Within HSE06 hybrid DFT, a substitutional magnesium impurity at the bismuth site (Mg_Bi) in Bi2CaO4 (No. 12) (site fraction 1/8) is found to have a calculated widest gap near the Fermi level of 2.536 eV, a calculated gap between filled and empty levels of 0.000 eV, a net spin moment of the cell of 1 μB and a largest spin moment on one atom of 0.193 μB.
CuNi3 (No. 123) was studied in mBEEF, where its net magnetic moment equals 0.48 μB/atom.
A (100) thin film of InZrSc2 (thickness ≈ 13 Å, indexed as {110} in the underlying tetragonal cell) was studied in HSE06 hybrid DFT, where its density of states within about 0.2 eV of the Fermi level equals 1.138 states/eV per atom.
Within GGA-PBEsol, the (100) surface of Zn7Al (I4/mmm) (7.7 Å film) is found to have a density of states within about 0.2 eV of the Fermi level of 0.412 states/eV per atom.
A substitutional lutetium impurity at the hafnium site (Lu_Hf) (site 2 of 3) in ZrHf3S5Se3 (No. 156) (site fraction 1/9) was studied in r2SCAN+D3(BJ), where its substitution energy equals 0.36 eV.
Bi2Hf (No. 129) was studied in r2SCAN+SOC, where its volume equals 27.0 Å³/atom.
A neutral vacancy on the zinc sublattice (V_Zn) (site 3 of 3) in Zn3CdSTe3 (No. 6) (32-atom simulation cell, with respect to the elemental phases) was studied in r2SCAN meta-GGA, where its formation energy equals 2.92 eV.
Within GGA-PBEsol, the (11-20) surface of PtCuAl3 (P3m1) (4.2 Å film) is found to have a surface energy of 1.42 J/m2.
Within MACE-MPA-0 (machine-learned potential), PtAg3 (I4/mmm) is found to have a volume of 17.2 Å³/atom.
Within r2SCAN meta-GGA, UBC (No. 63) is found to have a lattice constant a of 3.619 Å, a lattice constant b of 11.91 Å, a lattice constant c of 3.291 Å, a density of 12.21 g/cm³, a mean distance to the nearest neighbour of 1.828 Å and a shortest distance between two atoms of 1.575 Å. Measurements on UBC (Cmcm) find a = 3.59, b = 11.978, c = 3.347 Å (X-ray diffraction, on the paper's own axes).
Within HISS, a (100)-oriented Ag2CaSiSe4 surface (No. 23) (film thickness 10.6 Å) is found to have an electron affinity of 4.22 eV.
Within r2SCAN meta-GGA, the (11-20) surface of BaCaAs2 (P-6m2) (7.1 Å film) (remark: doubtful) is found to have a work function of 2.63 eV.
A 2D form of Hf2SSe3 (No. 11) (1 layer thick) was studied in MACE-MPA-0+D3(BJ) (machine-learned potential), where its cleavage energy equals 0.44 J/m2.
A neutral Ir vacancy (site 1 of 2) in Zr2MnIr2NiAl2 (P-4m2) (32-atom cell) was studied in r2SCAN meta-GGA (remark: doubtful), where its spin polarisation near the Fermi level equals 0.90 % and its largest spin moment on one atom equals 3.485 μB.
a (111)-oriented Rh6Sc2B surface (No. 225) (film thickness 4.6 Å) was studied in HSE06 hybrid DFT, where its calculated band gap equals 0.00 eV.
Within GGA-PBEsol, Heusler AlTiZr2 is found to have a net magnetic moment of 0.38 μB/atom.